Simulation summary

Formula	Symmetry	Case	Functional	Calculated electronic band gap [eV]	measured
HfNbO8TiV	Cm, no. 8	-	GGA-PBE	0.00	-
GaGe2NaO6	C2/c, no. 15	-	HSE06@PBE	4.65	-
Ca2F6Sr	C2/m, no. 12	-	PBE+D3(BJ)	7.03	-
Cs2I6Pd	I4/mmm, no. 139	(100)-oriented surface, 4.6 Å thick	HSE06@PBE	1.77	-
PbSnTe2	C2/m, no. 12	(010)-oriented surface, 11.5 Å thick	r2SCAN+rVV10	0.16	-
cubic SnTe	-	(001)-oriented surface, 9.6 Å thick	HSEsol	0.61	bulk SnTe (Fm-3m): band gap = 0.2 eV
MgH4ZnO4	P2/m	sheet, 1 layer	HSE06@PBE	4.36	-
2H-Te2W	P63/mmc, no. 194	two-dimensional structure, 2-layer slab	HSE06@PBE	1.46	Te2W (1T', 6-layer polytype): band gap = 0.06 eV (quantum spin Hall monolayer on bilayer graphene/6H-SiC, scanning tunneling spectroscopy)
Pb2Rh	I4/mcm, no. 140	(101)-oriented surface, 8.9 Å thick	GGA-PBEsol	0.00	bulk Pb2Rh (C16, I4/mcm): band gap = 0 eV (a metal, no gap)
AlC2Zr	P4/mmm, no. 123	(110)-oriented surface, 6.8 Å thick	LDA	0.00	-
O2Te	P43212, no. 96	(001)-oriented surface, 11.2 Å thick	HSE06	4.21	bulk O2Te (α, P41212): optical gap = 3.75 eV
LiAg2	P-3m1	(0001) surface, 20.6 Å film	GGA-PBEsol	0.00	-
NS3Tl3	R3m, no. 160	-	HSE06	0.82	-
O4TiZr	I-4m2, no. 119	-	r²SCAN	2.73	O4TiZr (alloy, Pbcn): band gap = 3.65 eV (diffuse reflectance at room temperature)
SrF2	-	(110) film, about 8 Å thick, with Pb for the outermost Sr	HSE06@PBE	5.72	-
N6NbTa5	P-62m, no. 189	(10-10)-oriented surface, 4.5 Å thick	GGA-PBE	0.00	-
3R-MoS2	R3m, no. 160	two-dimensional structure, 3-layer slab	HSE06@PBE	1.51	-
PbSnSSe	R3m	(11-20) surface, 6.3 Å film	GGA-PBE	0.31	-
N2NaYZn	I4mm, no. 107	(100)-oriented surface, 7.1 Å thick	GGA-PBE	0.00	-
Bi2GeSe4	R3m, no. 160	two-dimensional structure, 2-layer slab	HSE06	0.00	-
W2MoS3Se3	Cm	-	optB88-vdW	0.85	-
monoclinic Ag2CO3	-	(001)-oriented surface, 4.9 Å thick	HSE06@PBE	2.90	bulk Ag2CO3 (monoclinic, P21/m): band gap = 2.5 eV
S2SeZn3	Imm2, no. 44	(100)-oriented surface, 5.7 Å thick	GGA-PBEsol	2.28	-
BaO3Pb	Imma, no. 74	-	HSE06	0.59	-
SnPtS2Se2	C2/m	-	PBE+D3(BJ)	0.22	-
AsNa2O6Ta	R-3, no. 148	-	HSE06	3.98	-
MoSe4W	Pmma, no. 51	-	r²SCAN	0.87	Mo0.5W0.5Se2 (monolayer, P63/mmc): optical gap = 1.57 eV (monolayer, 300 K, photoluminescence)
Pb2STe	R-3m, no. 166	-	r²SCAN	0.92	-
Au3Li	Pm-3m, no. 221	(111)-oriented surface, 4.6 Å thick	GGA-PBE	0.00	-
ferroelectric LiNbO3	R3c	(11-20) surface, 7.7 Å film	r²SCAN	3.37	bulk LiNbO3 (R3c): optical gap = 3.8 eV (optical absorption)
O3Sn2Zn	C2/m, no. 12	-	HSE06@PBE	1.97	-
O2SW	P4/mmm, no. 123	-	r²SCAN	0.00	-